Computed values

* Si (C2/m), +3.6% biaxial strain in the (010) plane, other dimensions held: DFT-PBEsol electron effective mass 0.27 electron masses; vs experimental value: unstrained Si (Fd-3m): electron mass = 0.26 mₑ (a conductivity mass)